{"compound": "ordered Ta₀.₅Nb₀.₅C", "space_group": "P4/mmm", "method": "BLYP", "density of states within about 0.4 eV of the Fermi level [states/eV per atom]": 0.349}
{"compound": "YbMg₂Sb₂(0001) surface", "space_group": "P-3m1", "system": "7.4 Å film", "method": "r2SCAN+D3(BJ)", "remark": "4f levels left out", "electron affinity [eV]": 2.25}
{"compound": "L12 PtCu₃", "method": "PBE", "formation energy [eV per atom]": -0.14, "measured": "formation enthalpy = -0.112 eV per atom"}
{"compound": "In2GaAlO6", "space_group": "P-6m2", "system": "neutral O vacancy (next to 1 Ga and 3 In), 30-atom cell, from the pure elements", "method": "PBEsol", "formation energy [eV]": 4.48}
{"compound": "Mn₂CoNi(110) surface", "space_group": "P4/mmm", "system": "6.1 Å film", "method": "MEAM (force field)", "surface energy [J/m²]": 1.49}
{"compound": "CsCl-type CoAl(110) surface", "system": "6.0 Å film", "method": "PBE", "work function [eV]": 4.80}
{"compound": "alpha-ZrSi(001) surface", "system": "10.6 Å film", "method": "PBEsol", "calculated band gap [eV]": 0.00, "measured": "bulk ZrSi (B27, Pnma): band gap = 0 eV (metallic, no gap)"}
{"compound": "β-Si₃N₄(0001) surface", "space_group": "P6₃/m", "system": "4.4 Å film", "method": "PBE", "electron affinity [eV]": 4.55, "measured": "Si3N4 (amorphous): electron affinity = 2 eV"}
{"compound": "CuPt-ordered InP₀.₅As₀.₅(11-20) surface", "system": "6.3 Å film", "method": "PBE+D4", "remark": "doubtful: it includes the strain energy of another functional's geometry", "surface energy [J/m²]": 0.75}
{"compound": "MgZrTiO₅", "space_group": "Amm2", "method": "r2SCANh", "calculated band gap [eV]": 4.34}
{"compound": "ordered Mg₀.₅Zn₀.₅O(11-20) surface", "space_group": "P3m1", "system": "9.8 Å film", "method": "PBEsol", "surface energy [J/m²]": 1.25}
{"compound": "TiP-type HfAs(11-20) surface", "system": "7.5 Å film", "method": "MACE-MPA-0 (machine-learned potential)", "surface energy [J/m²]": 1.31}
{"compound": "In₂GaAl₂Sb₅", "space_group": "Cm", "method": "r²SCAN", "mean electron effective mass [electron masses]": 0.04}
{"compound": "Pb₂AlNbO₆", "space_group": "P4/mmm", "method": "LDA", "lattice constant a [Å]": 3.909, "lattice constant c [Å]": 7.717}
{"compound": "ZrGe2SiO8", "space_group": "Cmmm", "system": "(100) surface, 9.3 Å film", "method": "SCAN", "ionization potential [eV]": 7.18}
{"compound": "ZrSnS4", "space_group": "P2/m", "method": "PET-OMat-S+D3(BJ) (machine-learned potential)", "bulk modulus [GPa]": 40}